Mg₂TiSnO₆ (No. 146) was studied in r2SCAN, where its Raman shift Δν̃ of the most intense peak equals 571 1/cm, its percent area of the most intense Raman band equals 15, its differential Raman cross section per unit volume of the strongest line equals 100 ×10⁻⁹ per cm per sr, its spectrally integrated Raman efficiency (all bands) equals 670 ×10⁻⁹ per cm per sr and its directionally averaged high-frequency permittivity equals 4.29. Within r2SCAN, BaZn₂(BO₃)₂ (No. 19) is found to have a Raman shift Δν̃ of the most intense peak of 357 1/cm, a percent area of the most intense Raman band of 8, a differential Raman cross section per unit volume of the strongest line of 11 ×10⁻⁹ per cm per sr, a spectrally integrated Raman efficiency (all bands) of 130 ×10⁻⁹ per cm per sr and a directionally averaged high-frequency permittivity of 3.06. Ba4Bi2O (I4mm) was studied in r2SCAN+rVV10 and r2SCAN, where its Raman shift Δν̃ of the most intense peak equals 74 1/cm, its percent area of the most intense Raman band equals 24, its differential Raman cross section per unit volume of the strongest line equals 1100 ×10⁻⁹ per cm per sr, its spectrally integrated Raman efficiency (all bands) equals 4600 ×10⁻⁹ per cm per sr and its directionally averaged high-frequency permittivity equals 8.84. ordered MoSe₀.₅S₁.₅ (No. 187) was studied in r2SCAN+rVV10 and r2SCAN, where its Raman shift Δν̃ of the most intense peak equals 413 1/cm, its percent area of the most intense Raman band equals 28, its differential Raman cross section per unit volume of the strongest line equals 1600 ×10⁻⁹ per cm per sr, its spectrally integrated Raman efficiency (all bands) equals 5500 ×10⁻⁹ per cm per sr and its directionally averaged high-frequency permittivity equals 12.13. Ba3Sr9Al4O16F4 (P422) was studied in r2SCAN, where its Raman shift Δν̃ of the most intense peak equals 678 1/cm, its percent area of the most intense Raman band equals 21, its differential Raman cross section per unit volume of the strongest line equals 13 ×10⁻⁹ per cm per sr, its spectrally integrated Raman efficiency (all bands) equals 62 ×10⁻⁹ per cm per sr and its directionally averaged high-frequency permittivity equals 3.28. GeSiS₃ (No. 14) was studied in r2SCAN+rVV10 and r2SCAN, where its Raman shift Δν̃ of the most intense peak equals 65 1/cm, its percent area of the most intense Raman band equals 16, its differential Raman cross section per unit volume of the strongest line equals 1600 ×10⁻⁹ per cm per sr, its spectrally integrated Raman efficiency (all bands) equals 9600 ×10⁻⁹ per cm per sr and its directionally averaged high-frequency permittivity equals 5.85. Within r2SCAN+rVV10 and r2SCAN, In₄SiS₄ (No. 9) is found to have a Raman shift Δν̃ of the most intense peak of 96 1/cm, a percent area of the most intense Raman band of 20, a differential Raman cross section per unit volume of the strongest line of 11000 ×10⁻⁹ per cm per sr, a spectrally integrated Raman efficiency (all bands) of 57000 ×10⁻⁹ per cm per sr and a directionally averaged high-frequency permittivity of 11.22. Within r2SCAN, Y₂Cu₂O₂SeS (No. 99) is found to have a Raman shift Δν̃ of the most intense peak of 89 1/cm, a percent area of the most intense Raman band of 36, a differential Raman cross section per unit volume of the strongest line of 710 ×10⁻⁹ per cm per sr, a spectrally integrated Raman efficiency (all bands) of 2000 ×10⁻⁹ per cm per sr and a directionally averaged high-frequency permittivity of 6.73. Within r2SCAN, MgIn2GeO6 (R3) is found to have a Raman shift Δν̃ of the most intense peak of 206 1/cm, a percent area of the most intense Raman band of 24, a differential Raman cross section per unit volume of the strongest line of 47 ×10⁻⁹ per cm per sr, a spectrally integrated Raman efficiency (all bands) of 200 ×10⁻⁹ per cm per sr and a directionally averaged high-frequency permittivity of 3.97. Sr₂Sc₂(B₂O₅)(BO₃)₂ (No. 2) was studied in r2SCAN, where its Raman shift Δν̃ of the most intense peak equals 330 1/cm, its percent area of the most intense Raman band equals 16, its differential Raman cross section per unit volume of the strongest line equals 27 ×10⁻⁹ per cm per sr, its spectrally integrated Raman efficiency (all bands) equals 170 ×10⁻⁹ per cm per sr and its directionally averaged high-frequency permittivity equals 3.17. Within r2SCAN, AgZn₂GaSe₄ (No. 121) is found to have a Raman shift Δν̃ of the most intense peak of 201 1/cm, a percent area of the most intense Raman band of 33, a differential Raman cross section per unit volume of the strongest line of 1100 ×10⁻⁹ per cm per sr, a spectrally integrated Raman efficiency (all bands) of 3100 ×10⁻⁹ per cm per sr and a directionally averaged high-frequency permittivity of 7.07. SrAg₂SiSeS₃ (No. 1) was studied in r2SCAN, where its Raman shift Δν̃ of the most intense peak equals 338 1/cm, its percent area of the most intense Raman band equals 29, its differential Raman cross section per unit volume of the strongest line equals 880 ×10⁻⁹ per cm per sr, its spectrally integrated Raman efficiency (all bands) equals 3000 ×10⁻⁹ per cm per sr and its directionally averaged high-frequency permittivity equals 5.96. monoclinic Cu₂SiS₃ was studied in r2SCAN, where its Raman shift Δν̃ of the most intense peak equals 351 1/cm, its percent area of the most intense Raman band equals 22, its differential Raman cross section per unit volume of the strongest line equals 2900 ×10⁻⁹ per cm per sr, its spectrally integrated Raman efficiency (all bands) equals 13000 ×10⁻⁹ per cm per sr and its directionally averaged high-frequency permittivity equals 7.89. Within r2SCAN, Ga₂GeO₄ (No. 40) is found to have a Raman shift Δν̃ of the most intense peak of 132 1/cm, a percent area of the most intense Raman band of 20, a differential Raman cross section per unit volume of the strongest line of 120 ×10⁻⁹ per cm per sr, a spectrally integrated Raman efficiency (all bands) of 580 ×10⁻⁹ per cm per sr and a directionally averaged high-frequency permittivity of 3.55. Within r2SCAN, Sr₂Cu₂ZnO₂Se₂ (No. 139) is found to have a Raman shift Δν̃ of the most intense peak of 99 1/cm, a percent area of the most intense Raman band of 50, a differential Raman cross section per unit volume of the strongest line of 670 ×10⁻⁹ per cm per sr, a spectrally integrated Raman efficiency (all bands) of 1300 ×10⁻⁹ per cm per sr and a directionally averaged high-frequency permittivity of 6.51. Within r2SCAN+rVV10 and r2SCAN, TeS (No. 1) is found to have a Raman shift Δν̃ of the most intense peak of 255 1/cm, a percent area of the most intense Raman band of 22, a differential Raman cross section per unit volume of the strongest line of 35000 ×10⁻⁹ per cm per sr, a spectrally integrated Raman efficiency (all bands) of 160000 ×10⁻⁹ per cm per sr and a directionally averaged high-frequency permittivity of 11.81. chalcopyrite lithium indium diselenide was studied in r2SCAN+rVV10 and r2SCAN, where its Raman shift Δν̃ of the most intense peak equals 162 1/cm, its percent area of the most intense Raman band equals 50, its differential Raman cross section per unit volume of the strongest line equals 1500 ×10⁻⁹ per cm per sr, its spectrally integrated Raman efficiency (all bands) equals 3000 ×10⁻⁹ per cm per sr and its directionally averaged high-frequency permittivity equals 5.37. YAgSe₂ (No. 113) was studied in r2SCAN, where its Raman shift Δν̃ of the most intense peak equals 160 1/cm, its percent area of the most intense Raman band equals 21, its differential Raman cross section per unit volume of the strongest line equals 480 ×10⁻⁹ per cm per sr, its spectrally integrated Raman efficiency (all bands) equals 2300 ×10⁻⁹ per cm per sr and its directionally averaged high-frequency permittivity equals 7.84. Cs2Te2 (Pbam) was studied in r2SCAN+rVV10 and r2SCAN, where its Raman shift Δν̃ of the most intense peak equals 174 1/cm, its percent area of the most intense Raman band equals 44, its differential Raman cross section per unit volume of the strongest line equals 7300 ×10⁻⁹ per cm per sr, its spectrally integrated Raman efficiency (all bands) equals 17000 ×10⁻⁹ per cm per sr and its directionally averaged high-frequency permittivity equals 5.03. BaSi7P10 (P1) was studied in r2SCAN, where its Raman shift Δν̃ of the most intense peak equals 291 1/cm, its percent area of the most intense Raman band equals 18, its differential Raman cross section per unit volume of the strongest line equals 3300 ×10⁻⁹ per cm per sr, its spectrally integrated Raman efficiency (all bands) equals 18000 ×10⁻⁹ per cm per sr and its directionally averaged high-frequency permittivity equals 10.01. Within r2SCAN, CaAg₂TiS₄ (No. 121) is found to have a Raman shift Δν̃ of the most intense peak of 376 1/cm, a percent area of the most intense Raman band of 40, a differential Raman cross section per unit volume of the strongest line of 3000 ×10⁻⁹ per cm per sr, a spectrally integrated Raman efficiency (all bands) of 7500 ×10⁻⁹ per cm per sr and a directionally averaged high-frequency permittivity of 6.45. cubic BAs (F-43m) was studied in r2SCAN, where its Raman shift Δν̃ of the most intense peak equals 698 1/cm, its percent area of the most intense Raman band equals 100, its differential Raman cross section per unit volume of the strongest line equals 4500 ×10⁻⁹ per cm per sr, its spectrally integrated Raman efficiency (all bands) equals 4500 ×10⁻⁹ per cm per sr and its directionally averaged high-frequency permittivity equals 9.32. Within r2SCAN, C15 TaV₂ is found to have a Raman shift Δν̃ of the most intense peak of 155 1/cm. Within r2SCAN+rVV10 and r2SCAN, ordered W₀.₇₅Mo₀.₂₅S₂ (No. 187) is found to have a Raman shift Δν̃ of the most intense peak of 356 1/cm, a percent area of the most intense Raman band of 39, a differential Raman cross section per unit volume of the strongest line of 1500 ×10⁻⁹ per cm per sr, a spectrally integrated Raman efficiency (all bands) of 3700 ×10⁻⁹ per cm per sr and a directionally averaged high-frequency permittivity of 10.92. YCu₂ScO₂Se₂ (No. 99) was studied in r2SCAN, where its Raman shift Δν̃ of the most intense peak equals 85 1/cm, its percent area of the most intense Raman band equals 35, its differential Raman cross section per unit volume of the strongest line equals 910 ×10⁻⁹ per cm per sr, its spectrally integrated Raman efficiency (all bands) equals 2600 ×10⁻⁹ per cm per sr and its directionally averaged high-frequency permittivity equals 7.84. Cu₂AlBS₄ (No. 82) was studied in r2SCAN, where its Raman shift Δν̃ of the most intense peak equals 341 1/cm, its percent area of the most intense Raman band equals 32, its differential Raman cross section per unit volume of the strongest line equals 460 ×10⁻⁹ per cm per sr, its spectrally integrated Raman efficiency (all bands) equals 1400 ×10⁻⁹ per cm per sr and its directionally averaged high-frequency permittivity equals 6.79. Within r2SCAN, Ca₂YSbO₆ (No. 7) is found to have a Raman shift Δν̃ of the most intense peak of 687 1/cm, a percent area of the most intense Raman band of 36, a differential Raman cross section per unit volume of the strongest line of 97 ×10⁻⁹ per cm per sr, a spectrally integrated Raman efficiency (all bands) of 270 ×10⁻⁹ per cm per sr and a directionally averaged high-frequency permittivity of 3.68. AgGaS2 (Pna21) was studied in r2SCAN, where its Raman shift Δν̃ of the most intense peak equals 284 1/cm, its percent area of the most intense Raman band equals 58, its differential Raman cross section per unit volume of the strongest line equals 1900 ×10⁻⁹ per cm per sr, its spectrally integrated Raman efficiency (all bands) equals 3300 ×10⁻⁹ per cm per sr and its directionally averaged high-frequency permittivity equals 6.13. Experimentally, AgGaS2 (I-42d) has an electronic permittivity of 5.7 (optical reflectivity). Within r2SCAN, NaHg₂O₂I (No. 180) is found to have a Raman shift Δν̃ of the most intense peak of 438 1/cm, a percent area of the most intense Raman band of 88, a differential Raman cross section per unit volume of the strongest line of 1400 ×10⁻⁹ per cm per sr, a spectrally integrated Raman efficiency (all bands) of 1500 ×10⁻⁹ per cm per sr and a directionally averaged high-frequency permittivity of 4.85. Within r2SCAN, BaBi₂Ga₂O₇ (No. 5) is found to have a Raman shift Δν̃ of the most intense peak of 558 1/cm, a percent area of the most intense Raman band of 23, a differential Raman cross section per unit volume of the strongest line of 200 ×10⁻⁹ per cm per sr, a spectrally integrated Raman efficiency (all bands) of 880 ×10⁻⁹ per cm per sr and a directionally averaged high-frequency permittivity of 3.70. Within r2SCAN, Ca₂GaRhO₅ (No. 36) is found to have a Raman shift Δν̃ of the most intense peak of 608 1/cm, a percent area of the most intense Raman band of 21, a differential Raman cross section per unit volume of the strongest line of 260 ×10⁻⁹ per cm per sr, a spectrally integrated Raman efficiency (all bands) of 1200 ×10⁻⁹ per cm per sr and a directionally averaged high-frequency permittivity of 4.95. ordered Mg₀.₈Hg₀.₂S (No. 160) was studied in r2SCAN, where its Raman shift Δν̃ of the most intense peak equals 205 1/cm, its percent area of the most intense Raman band equals 28, its differential Raman cross section per unit volume of the strongest line equals 120 ×10⁻⁹ per cm per sr, its spectrally integrated Raman efficiency (all bands) equals 430 ×10⁻⁹ per cm per sr and its directionally averaged high-frequency permittivity equals 4.47.